First-principles data

PBE predicts that cubic perovskite SrRuO<sub>3</sub> (at 10 GPa) has a volume of 12.0 Å³/atom. Measurements on SrRuO3 (Pnma) at ambient pressure find a volume of 12.08 Å³/atom (diffraction).
PBE+U gives Gd3Mn2C6 (P63/m) a lattice constant a of 8.160 Å and a lattice constant c of 5.051 Å. In experiments on Gd3Mn2C6 (P63/m), a = 8.15 Å (single crystal, single-crystal X-ray diffraction).
r2SCAN gives In4O4SeS (P-6m2) (+1% biaxial strain in the (0001) plane, other dimensions held) a mean distance to the nearest neighbour of 2.338 Å, a shortest distance from In to its first shell of neighbours of 2.210 Å and a longest distance from In to its first shell of neighbours of 2.270 Å.
MACE-MPA-0 (machine-learned potential) predicts that rhombohedral Ta<sub>4</sub>WC<sub>5</sub> (R-3m) (+1.5% biaxial strain in the (0001) plane, other dimensions held) has an energy relative to the unstrained cell of 12.69 meV/atom and a mean in-plane stress, positive in tension of 11.77 GPa.
BLYP predicts that monoclinic CdV<sub>2</sub>O<sub>6</sub> (C2/m) has a mean electron mass of 3.52 m_e.
LDA predicts that CsCl-type RuGa has a bulk modulus of 246 GPa.
PBE gives delafossite ScCuO<sub>2</sub> (R-3m) (-1.2% uniaxial strain along [0001]) a volume of 13.0 Å³/atom. In experiments on unstrained ScCuO2 (R-3m), the volume is 12.75 Å³/atom (diffraction).
PBEsol predicts that orthorhombic BaSrTi<sub>2</sub>O<sub>6</sub> (Pmm2) (at 6 GPa) has a calculated band gap of 1.86 eV. As measured, Ba0.5Sr0.5TiO3 (alloy, Pm-3m) has an optical gap of 3.2 eV (film, spin-coated at 8000 rpm on Si, annealed at 850 C, Tauc plot from reflectance).